Computed values

crystal & symmetry & case & method & remark & result & expt. \\
\hline
GeSi3Ti3Zr & Pm & -4.5% biaxial strain in (001), no Poisson relaxation & DFT (PBEsol) & doubtful & total energy per atom referenced to zero strain 79.20 meV per atom & - \\
ScInAlN3 & P3m1 & P3m1 order with 17% unlike pairs & r2SCAN meta-GGA & - & mass density 5.887 g/cm^3; average nearest-neighbor distance ⟨dNN⟩ 2.179 Å; a 3.121 Å; unit-cell parameter c 30.60 Å & - \\
Fe3Co5 & Pmm2 & +1.5% uniaxial strain along [001], other dimensions held & DFT (PBE) & - & net magnetization 2.1 μ_B/atom & - \\
B1 FK & - & uniaxial [001] strain of -1% & PET-OMAD-S+D3(BJ) (machine-learned potential) & - & volume 18 Å³ per atom & unstrained FK (Fm-3m): volume = 19.11 Å³/atom (diffraction) \\
B4ThV & Cmmm & - & DFT (PBEsol) & - & volume 11 Å³ per atom & - \\
Al2AsP & P3m1 & - & MACE-MPA-0+D3(BJ) (machine-learned potential) & - & volume 21 Å³ per atom & - \\
C2Ca & I4/mmm & - & DFT (PBEsol) & - & volume 15 Å³ per atom & C2Ca (P-1): volume = 16.32 Å³/atom (diffraction) \\
α-SeSn & - & - & rev-vdW-DF2 & - & Hill shear modulus 18.36 GPa; VRH Young's modulus 45.66 GPa; Poisson's ratio (Voigt–Reuss–Hill average) 0.243 & shear modulus = 16 GPa (α), Young's modulus = 26.4 GPa (ultrasonic pulse echo), Poisson's ratio = 0.22 (α) \\